{"compound": "LaZnPO", "space_group": "R-3m", "method": "MACE-MPA-0 (machine-learned potential)", "volume [A^3/atom]": 18.6}
{"compound": "Sr₂MgSb₂", "space_group": "Cmc2₁", "system": "uniaxial [001] strain of -2.4%", "method": "PET-MAD-S 1.6 (machine-learned potential)", "volume [A^3/atom]": 33.7}
{"compound": "GaAl₃Sb₄", "space_group": "Cm", "method": "DFT-r2SCAN", "volume [A^3/atom]": 29.4}
{"compound": "α-Li₂O", "system": "uniaxial [111] strain of +1.5%", "method": "rigid-ion Morse (force field)", "volume [A^3/atom]": 8.3, "experiment": "unstrained Li2O (Fm-3m): volume 8.19 Å³/atom (diffraction)"}
{"compound": "Ti3Pt", "space_group": "Pm-3n", "system": "at 4.5 GPa", "method": "DFT (LDA)", "volume [A^3/atom]": 14.7, "experiment": "Ti3Pt (Pm-3n) at ambient pressure: volume 15.91 Å³/atom (diffraction)"}
{"compound": "NaO₄Cl", "space_group": "I-42m", "method": "DFT-PBEsol", "volume [A^3/atom]": 13.3, "experiment": "NaO4Cl (Cmcm): volume 13.58 Å³/atom (diffraction)"}
{"compound": "Ag₃BiSe₄", "space_group": "P-43m", "method": "SevenNet-l3i5 (machine-learned potential)", "volume [A^3/atom]": 29.4}
{"compound": "Zr₂N₂Te", "space_group": "P6₃/mmc", "system": "biaxial ε_∥ = +1%, (0001) plane", "method": "MS-PBEl", "volume [A^3/atom]": 17.0}
{"compound": "Ti2Co3Al", "space_group": "P4/mmm", "method": "MS-PBEl", "volume [A^3/atom]": 12.8}
{"compound": "orthorhombic SnS", "space_group": "Pnma", "system": "at 4.5 GPa", "method": "DFT-r2SCAN", "volume [A^3/atom]": 22.6, "experiment": "SnS (Pnma) at ambient pressure: volume 24.54 Å³/atom (diffraction)"}
{"compound": "CuInAl₃GaO₈", "space_group": "R3m", "method": "PET-MAD-S 1.6 (machine-learned potential)", "volume [A^3/atom]": 10.1}
{"compound": "In₂Al₃As₃P₂", "space_group": "R3m", "system": "at 4.5 GPa", "method": "GFN1-xTB (tight binding)", "volume [A^3/atom]": 21.9}